Q: What does DFT (r2SCAN) give for titanium tantalum nitride (Ti3Ta3N5) [C2/m]?
A: The total magnetic moment per atom is 0.00 μB per atom.

Task: estimate the r2SCAN+U result for the CrTc2O2F7(2 1 1) surface [C2/c].
Answer: surface formation energy 1.16 J m-2

Q: What does DFT (r2SCAN) give for intermetallic Mn4Ir3Al4 [I4mm]?
A: The volume per atom is 14.7 A^3/atom.

Task: estimate the DFT (r2SCAN) result for NiGa2ZrN4 [P-3m1].
Answer: theoretical density 5.70 g/cm^3, formation energy ΔEcp relative to the most competing phases 269 meV/atom, cohesion energy 4.98 eV/atom and electronic density of states at the Fermi level N(EF) 0.18 per eV per atom

Q: What does r2SCAN+rVV10 give for Cs3(AsF6)F [P4/mbm]?
A: The total magnetic moment per atom is 0.00 μB per atom.

Q: What does DFT (r2SCAN) give for intermetallic Ca3Ru [Cmmm] (remark: the magnetic order is undecided)?
A: The total magnetic moment per atom is 0.00 μB per atom.

Task: estimate the DFT (r2SCAN) result for molybdenum boride (Mo7B2) [P4/mbm].
Answer: volume per atom 13.8 A^3/atom

Q: What does DFT (r2SCAN) give for intermetallic YThCo2Sn2 [P4/nmm]?
A: The volume per atom is 22.6 A^3/atom.

Q: What does r2SCAN+rVV10 give for magnesium selenide (Mg5Se3) [Cmcm]?
A: The total magnetic moment per atom is 0.00 μB per atom.

Q: What does DFT (r2SCAN) give for the intermetallic IrCuZn3(1 0 0) surface [Cmmm]?
A: The workfunction is 4.02 eV.

Q: What does hybrid DFT (HSE06) give for Na2Se2O7 [Pnma]?
A: The calculated direct band gap is 5.43 eV, the theoretical density is 2.77 g/cm^3 and the formation energy ΔEcp relative to the most competing phases is -6 meV/atom.

Q: What does DFT (r2SCAN) give for barium yttrium tungsten arsenide (Ba3YWAs5) [P-1]?
A: The volume per atom is 32.2 A^3/atom.

Q: What does DFT (r2SCAN) give for cobalt aluminum boride (CoAlB) [I4/mmm] (remark: the magnetic order is undecided)?
A: The total magnetic moment per atom is 0.00 μB per atom.

Q: What does DFT (r2SCAN) give for cubic perovskite barium iridium trioxide?
A: The volume per atom is 13.1 A^3/atom.
In the lab, it shows a volume of 13.79 Å³/atom (diffraction).

Task: estimate the hybrid DFT (HSE06) result for gallium vanadium sulfide (Ga2V2S5) [P-3m1].
Answer: calculated band gap 1.36 eV

Task: estimate the LAK result for ZnAl6SiP8 [Imm2].
Answer: volume per atom 20.5 A^3/atom

Task: estimate the DFT (r2SCAN) result for Cu2MgSiTeSe3 [Cm].
Answer: theoretical density 4.85 g/cm^3, formation energy ΔEcp relative to the most competing phases 49 meV/atom and cohesion energy 3.56 eV/atom

Task: estimate the r2SCAN+rVV10 result for KTlBr4 [Pnna].
Answer: theoretical density 4.46 g/cm^3, formation energy ΔEcp relative to the most competing phases -20 meV/atom and cohesion energy 2.61 eV/atom

Task: estimate the r2SCAN+rVV10 result for sodium magnesium tungsten oxide (Na12Mg2W3O17) [P-1].
Answer: incompressibility 86 GPa

Q: What does r2SCAN+U give for NaTlRhMo2O3(PO4)3 [P1]?
A: The incompressibility is 99 GPa.

Q: What does DFT (PBEsol) give for the zinc blende manganese mononitride(1 1 0) surface [F-43m] (no spin)?
A: The surface formation energy is 1.70 J m-2.

Task: estimate the PET-MAD, harmonic, on a structure that the potential relaxed and DFT didn't result for GeNbO4 [Cc].
Answer: MLIP-predicted lowest ω_opt(Γ) (< 0 if imaginary) 76 1/cm, maximum phonon frequency at Γ from a machine-learned interatomic potential (no NAC) 888 1/cm, lowest cell-doubling zone-boundary phonon frequency (MLIP, imaginary modes shown as negative) 41 1/cm, MLIP minimum phonon frequency ω_min (negative if imaginary, otherwise 0) 0 1/cm, maximum phonon frequency (machine-learning potential) 923 1/cm and average phonon frequency from a machine-learning interatomic potential 367 1/cm

Q: What does DFT (r2SCAN) give for BaIr2O5 [P4/mmm]?
A: The volume per atom is 12.9 A^3/atom.

Task: estimate the DFT (r2SCAN) result for Ba3Fe2Sc2P2O5 [I4/mmm].
Answer: incompressibility 91 GPa

Task: estimate the r2SCAN+U+rVV10 result for potassium molybdenum bromide (K2MoBr6) [P4/mnc].
Answer: current spin polarization P (maximized over direction) 0.00 %, maximum altermagnetic spin splitting 0.00 eV, mean altermagnetic band splitting 0.000 eV and stabilization energy of the best altermagnetic state over the best non-altermagnetic state -0.3 meV per magnetic atom

Task: estimate the DFT (r2SCAN) result for InI [Cmcm].
Answer: theoretical density 5.31 g/cm^3
Experimentally, it has a density of 5.32 g/cm³ (orthorhombic, 298 K).

Q: What does r2SCAN+rVV10 give for indium tin antimonide (InSn2Sb) [Pmma]?
A: The volume per atom is 35.3 A^3/atom.

Task: estimate the DFT (r2SCAN) result for iron aluminum silicide (Fe2Al3Si) [Fd-3m].
Answer: incompressibility 135 GPa

Task: estimate the r2SCAN+rVV10 result for indium bismuth arsenide (In2BiAs) [I-42d].
Answer: ΔEf -0.18 eV/atom

Task: estimate the hybrid DFT (HSE06) result for calcium selenite [R3c].
Answer: calculated direct band gap 4.83 eV

Task: estimate the DFT (r2SCAN) result for molybdenum gallium boride (MoGaB) [Cmcm].
Answer: incompressibility 226 GPa

Task: estimate the r2SCAN+rVV10 result for copper cobalt gold selenide (CuCoAuSe3) [P21/c] (remark: the magnetic order is undecided).
Answer: maximum local magnetic moment 1.07 Bohr magnetons, magnetic polarization J 0.00 T, unsigned degree of spin polarisation at EF 0.00 % and energy advantage of parallel spin alignment over the best alternative arrangement -2 meV per magnetic atom